We ran DFT (r2SCAN) on AlB2GaN4 [Pm] (under biaxial strain of +1.5% in the (010) plane) and found that its E_strained − E_unstrained is 7.585 meV atom⁻¹ and its mean in-plane stress (negative in compression) is 10.01 GPa.
When BiK2O6Ta [Fm-3m] is calculated with rev-vdW-DF2 (remark: doubtful), the hole conductivity effective mass (directional harmonic mean) is 1.442 m0.
We ran DFT (r2SCAN) on As2BaHf [R-3m] (remark: without LO-TO splitting) and found that its top zone-centre optical mode is 197 cm^-1.
When IrLa6O12 [R-3] (uniaxial strain ε = +1.6% along [0001]) is calculated with hybrid DFT (HSE06), the lowest zone-center optical phonon frequency (negative if imaginary) is 83.37 cm^-1.
As measured, NbRh (P4/mmm) has a volume of 15.38 Å³/atom (diffraction). When NbRh [P2/m] is calculated with vdW-DF3-opt2, the average volume per atom is 15.6 Å3/atom.
We ran DFT (LDA) on HgZn7S6Se2 [P3m1] (remark: doubtful: it includes the strain energy of another functional's geometry) and found that its formation enthalpy is -0.74 eV atom⁻¹.
In experiments on MgSiO3 (enstatite, Pbca), the band gap is 8.8 eV (300 K, normal-incidence specular reflectance). When high-pressure clinoenstatite (magnesium metasilicate) [C2/c] is calculated with DFT-PBEsol, the computed minimum direct band gap is 4.725 eV.
When PPtSr [P-6m2] is calculated with DFT (r2SCAN) (remark: without LO-TO splitting), the top zone-centre optical mode is 302 cm^-1.
We ran r2SCAN+rVV10 on Mg8NiRh3 [C2/m] and found that its density of electronic states g(E) within roughly 0.4 eV on either side of the Fermi level is 0.318 states/eV per atom and its mixing energy relative to Mg2Rh and Mg2Ni in the I4/mmm structure is -4.401 meV atom⁻¹.
When CdF6RbSc [P312] is calculated with hybrid DFT (HSE06), the computed minimum direct band gap is 7.313 eV.
When C4NbTi3 [Cmmm] is calculated with HISS, the average volume per atom is 10.2 Å3/atom.
When CdO4Zn3 [R3m] (under biaxial strain of -2.4% in the (11-20) plane) is calculated with DFT (r2SCAN), the mean in-plane stress (negative in compression) is -4.164 GPa.
When I6K2RbY [R3] is calculated with WC (remark: doubtful), the conduction-band effective mass is 3.06 m0.
We ran DFT-PBEsol on MgO4Sn3 [Cmcm] (in the MgZn3O4 lattice) and found that its density of electronic states g(E) within roughly 0.4 eV on either side of the Fermi level is 0.217 states/eV per atom.
We ran hybrid DFT (HSE06) on caesium niobate (CsNbO3) [P4mm] and found that its density ρ is 5.024 g/cm³, its average nearest-neighbor distance is 2.109 Å, its length of lattice vector a is 3.814 Å, its lattice parameter c is 6.223 Å and its average of the 12 shortest interatomic distances from the Cs site is 3.337 Å.
We ran DFT (r2SCAN) on Br2ClK3 [P-3m1] (at a pressure of 2 GPa) and found that its static dielectric constant κ is 4.2.
We ran hybrid DFT (HSE06) on Hf3Au6Zn2Ga [Immm] (on the lattice of Hf3Rh6Zn2Ga) and found that its density of electronic states g(E) within roughly 0.4 eV on either side of the Fermi level is 0.220 states/eV per atom.
When Pt2SrZr [P4/mmm] is calculated with DFT-PBEsol, the density of electronic states g(E) within roughly 0.2 eV on either side of the Fermi level is 0.549 states/eV per atom, the average Fermi velocity is 4.771 10⁵ m/s, the Voigt–Reuss–Hill shear modulus is 38.13 GPa, the aggregate Young's modulus Y (VRH) is 101.2 GPa, the elastic stiffness constant C11 is 151.2 GPa and the elastic stiffness constant C12 is 86.45 GPa.
When Ca2Ga4Sr [Immm] is calculated with PBEsol+D3, the formation enthalpy is -0.51 eV atom⁻¹.
When Ag5Sr [P6/mmm] (under biaxial strain of -1.5% in the (11-20) plane) is calculated with SCAN+rVV10, the density of electronic states g(E) within roughly 0.2 eV on either side of the Fermi level is 0.393 states/eV per atom, the E_strained − E_unstrained is 2.673 meV atom⁻¹ and the mean in-plane stress (negative in compression) is -1.295 GPa.
Experimentally, CdSe0.6Te0.4 (hexagonal, P63mc) has a band gap of 1.55 eV (film, optical absorption). We ran PBEsol+D3(BJ) on Cd5Se3Te2 [Imm2] and found that its computed minimum direct band gap is 0.185 eV.
When B2 rhodium aluminide (under biaxial strain of +1% in the (111) plane) is calculated with AM05+SOC, the density of electronic states g(E) within roughly 0.2 eV on either side of the Fermi level is 0.309 states/eV per atom and the average Fermi velocity is 5.228 10⁵ m/s.
When KGeP [R3m] is calculated with PET-OMAD-S (machine-learned potential) (remark: without LO-TO splitting), the top zone-centre optical mode is 340 cm^-1.
We ran PBEsol on HSE06 bands+SOC on InPS4 [I-4] and found that its electron mobility averaged over all directions at 300 K is 58.03 cm²/(V s), its basal-plane electron mobility at 300 K is 63.19 cm²/(V s), its c-axis component of the electron mobility tensor at 300 K is 47.70 cm²/(V s), its hole mobility μh at 300 K (averaged over directions) is 19.43 cm²/(V s), its in-plane (ab) hole mobility at 300 K is 18.07 cm²/(V s) and its μh (∥ c, 300 K) is 22.18 cm²/(V s).